{"compound": "IrO2", "space_group": "Pa-3", "experiment": "IrO2 (P42/mnm): volume = 10.68 Å³/atom (diffraction)", "method": "GGA-PBE", "volume [Å³ per atom]": 10}